First-principles data

The (100) surface of TiCoAl (I4mm) (5.6 Å film) was studied in hybrid DFT (HSE06), where its calculated band gap equals 0.00 eV.

Within HSE06@PBE, tetragonal BZrN2Cl(100) (I-4m2) (t_film = 7.8 Å) is found to have a calculated band gap of 3.90 eV.

A (100)-oriented slab of NbMo2Al8 (thickness ≈ 14 Å, indices referred to the ordered cell, Ti substituted for the outermost Al) was studied in DFT (PBEsol), where its calculated band gap equals 0.00 eV.

Within hybrid DFT (HSE06), the (010) surface of CaIrGaSn (Cmc21) (10.5 Å film) is found to have a calculated band gap of 0.00 eV.

Within DFT (PBEsol), hexagonal YPt2Sn(10-10) (P63/mmc) (t_film = 7.8 Å) is found to have a calculated band gap of 0.00 eV.

A sheet of SnGeSe2 (P21/c) (1 layer) was studied in HISS, where its calculated band gap equals 1.96 eV.

Within HISS, a two-dimensional (2D) nanosheet of rhombohedral UO2F2 (R-3m) (N = 4 layers) is found to have a calculated band gap of 6.43 eV.

Within DFT-LDA, a (001) film of CoSe2 (about 10 Å thick, with Te for the outermost Se) is found to have a calculated band gap of 0.00 eV.

In the lab, bulk CuCd2InSe4 (alloy, F-43m) shows a band gap of 1.05 eV. monoclinic CuCd2InSe4(010) (Cm) (t_film = 4.2 Å) was studied in HISS, where its calculated band gap equals 2.64 eV.

Within HSE03, cubic NaMoF6(001) (Fm-3m) (t_film = 4.2 Å) is found to have a calculated band gap of 2.07 eV.

Within SOGGA, monoclinic Pd6Cu6InSn2 (C2/m) is found to have a calculated band gap of 0.00 eV.

Within DFT (r2SCAN), triclinic ordered LiTa1.75Nb1.25O8 (P1) is found to have a calculated band gap of 3.81 eV.

Within DFT-LDA, a (110) film of Ga2PAs (about 10 Å thick, with Sb for the outermost As) is found to have a calculated band gap of 0.55 eV.

monoclinic NbWSe4 (Pm) was studied in HSE06+D3(BJ), where its calculated band gap equals 0.00 eV.

tetragonal NaCuC2(110) (P4/mmm) (t_film = 10.5 Å) was studied in DFT (PBEsol), where its calculated band gap equals 1.19 eV.

tetragonal Ag2AlBSe4 (I-4) was studied in hybrid DFT (HSE06), where its calculated band gap equals 2.44 eV.